Experiment gives InSb (F-43m) a volume of 34.12 Å³/atom (diffraction). We ran HSE12 on InSb-IV [Cmcm] and found that its mean atomic volume is 28 A^3/atom.
We ran SevenNet-l3i5+D3(BJ) (machine-learned potential) on AgHg3BiO6 [R-3c] and found that its mean atomic volume is 16 A^3/atom.
When monoclinic Ca₂AgCu₂ [C2/c] is calculated with PBEsol, the mean atomic volume is 21 A^3/atom.
When monoclinic SrLa₂SnO₆ [P2₁/c] is calculated with r2SCAN+D3(BJ), the mean atomic volume is 15 A^3/atom.
When orthorhombic ScPd₄Au [Cmmm] is calculated with PET-OMAD-S (machine-learned potential), the mean atomic volume is 15 A^3/atom.
When trigonal Mg₆Pt₂Ag [P3̄m1] is calculated with PET-MAD-S 1.6 (machine-learned potential), the mean atomic volume is 18 A^3/atom.
In experiments on La2GeI2 (R-3m), the volume is 37.51 Å³/atom (diffraction). When rhombohedral La₂GeI₂ [R3̄m] is calculated with HSE06+D3, the mean atomic volume is 38 A^3/atom.
We ran r2SCAN+rVV10 on orthorhombic ordered GeS₀.₂₅Se₀.₇₅ [Cmc2₁] and found that its mean atomic volume is 23 A^3/atom.
When Ba2MgH6 [Fm-3m] is calculated with PBEsol, the mean atomic volume is 14 A^3/atom.
We ran r²SCAN on Cd6MgZnS6Se2 [Fmm2] and found that its mean atomic volume is 25 A^3/atom.
When Ga4P3Sb [Cm] is calculated with HSE06, the mean atomic volume is 22 A^3/atom.
When Zr2SeS [Pc] is calculated with PBEsol, the mean atomic volume is 18 A^3/atom.
We ran HSE06+D3 on rhombohedral ZnGeS₃ [R3̄] and found that its mean atomic volume is 19 A^3/atom.
When trigonal LiTiTe₂ [P3̄m1] is calculated with MACE-MPA-0 (machine-learned potential), the mean atomic volume is 24 A^3/atom.
We ran PET-OMAD-S+D3(BJ) (machine-learned potential) on Cd4Se2STe [Cm] and found that its mean atomic volume is 28 A^3/atom.
We ran r2SCAN+SOC on tetragonal WAlGe [I4mm] and found that its mean atomic volume is 15 A^3/atom.